Simulation summary

LaCu$_{3}$O$_{6}$ [C2/c, no. 15] by r2SCAN -> volume 12.3 Å³/atom
Ge$_{3}$O$_{5}$ [Pmmn, no. 59] by r2SCAN -> volume 13.5 Å³/atom
epsilon-TaN [P$\bar{6}$2m, no. 189] by r2SCAN -> volume 11.4 Å³/atom; vs experiment: volume 11.34 Å³/atom (diffraction)
TiAgAu$_{2}$P$_{5}$ [C2/m, no. 12] by r2SCAN+rVV10 -> volume 17.1 Å³/atom
ZrFeBi [F-43m] by r2SCAN -> volume 20.9 Å³/atom
BiSiTe$_{3}$ [R$\bar{3}$, no. 148] by r2SCAN+rVV10 -> volume 33.6 Å³/atom
Na4Cu2NiF10 [P21] by r2SCAN -> volume 11.8 Å³/atom
YSi$_{2}$N$_{3}$ [Pnma, no. 62] by r2SCAN -> volume 13.4 Å³/atom
CuCdSi$_{3}$As$_{5}$ [P6$_{3}$/mmc, no. 194] by r2SCAN+rVV10 -> volume 20.6 Å³/atom
MoP$_{2}$S$_{2}$ [P$\bar{3}$m1, no. 164] by r2SCAN+rVV10 -> volume 19.3 Å³/atom
CuMoTe2S6 [P1] by r2SCAN+rVV10 -> volume 24.4 Å³/atom
RhNb$_{2}$O$_{7}$ [P4$_{2}$/mnm, no. 136] by r2SCAN+rVV10 -> volume 11.7 Å³/atom